Computed values

titanium nickel silicide (Ti₃NiSi₄) (Pm), (100) biaxial strain, ε = -4.5% by PBEsol => lattice constant a 5.097 Å, lattice constant b 3.699 Å, lattice constant c 5.633 Å, density 5.033 g/cm³, mean distance to the nearest neighbour 2.399 Å, shortest distance from Si to its first shell of neighbours 2.238 Å
hcp Ru by PBEsol => lattice constant a 2.692 Å, lattice constant c 4.243 Å, density 12.61 g/cm³, mean distance to the nearest neighbour 2.630 Å; vs experimental value: a = 2.7, c = 4.27 Å (hcp, 298 K), density 12.45 g/cm³ (hexagonal)
lead chromium vanadium oxide (Pb₄CrV₃O₁₃) (R3m) by PBE+U => lattice constant a 7.274 Å, lattice constant c 17.91 Å
beryllium zinc sulfide (BeZnS₂) (P3m1), (0001) biaxial strain, ε = +1.5% by PBE => lattice constant a 3.694 Å, lattice constant c 5.989 Å, density 3.249 g/cm³, mean distance to the nearest neighbour 2.187 Å, shortest distance from Zn to its first shell of neighbours 2.316 Å, longest distance from Zn to its first shell of neighbours 2.343 Å
Ta-Nb-Mo-Co compound Ta₂NbMoCo₈ (P3m1), -0.8% [0001] uniaxial strain by PBE => lattice constant a 4.771 Å, lattice constant c 7.654 Å, density 11.25 g/cm³, mean distance to the nearest neighbour 2.478 Å, shortest distance from Ta to its first shell of neighbours 2.703 Å, longest distance from Ta to its first shell of neighbours 2.961 Å
rock-salt BaO (Fm3̄m) by PBE => lattice constant a 5.615 Å, density 5.754 g/cm³, mean distance to the nearest neighbour 2.807 Å; vs experimental value: a = 5.52 Å (powder, X-ray diffraction), density 6.001 g/cm³ (rock salt, 296 K, X-ray density)
Heusler LiAg₂In, +2% [111] uniaxial strain by r2SCAN => lattice constant a 6.598 Å, density 7.807 g/cm³, mean distance to the nearest neighbour 2.838 Å, shortest distance from Li to its first shell of neighbours 2.834 Å, longest distance from Li to its first shell of neighbours 2.927 Å, mean transverse strain -0.380 %; vs experimental value: unstrained LiAg2In (Fm-3m): a = 6.57 Å (diffraction)
lead chloride (PbCl₂), sheet by PBEsol => lattice constant a 4.289 Å, mean distance to the nearest neighbour 2.896 Å, height between the outermost atoms 3.005 Å, shortest distance from Cl to its first shell of neighbours 2.896 Å, longest distance from Cl to its first shell of neighbours 2.896 Å